Calculated properties

With rMS-RPBEl, we obtain for Ta4W in R-3m a volume of 17.3 Å³ per atom. With HISS, we obtain for Ga4N3As in Cm, monoclinic a volume of 13.6 Å³ per atom. Calculations on ordered GeS0.5Te0.5 in I-42d, tetragonal with r²SCAN yield a volume of 25.9 Å³ per atom. With DFT-LDA, we obtain for 3R graphite (C) a volume of 8.6 Å³ per atom. As measured, it has a volume of 8.74 Å³/atom (diffraction). With HSE, we obtain for TaAgCu4 in F-43m a volume of 13.4 Å³ per atom. Calculations on Mg3S2Se in Immm with r2SCAN+D3(BJ) yield a volume of 18.2 Å³ per atom. Calculations on BaCdPt2Al in I-4m2, tetragonal with r²SCAN yield a volume of 22.5 Å³ per atom. With GGA-PBEsol, we obtain for NbVIr2O8 in Immm, orthorhombic a volume of 10.7 Å³ per atom.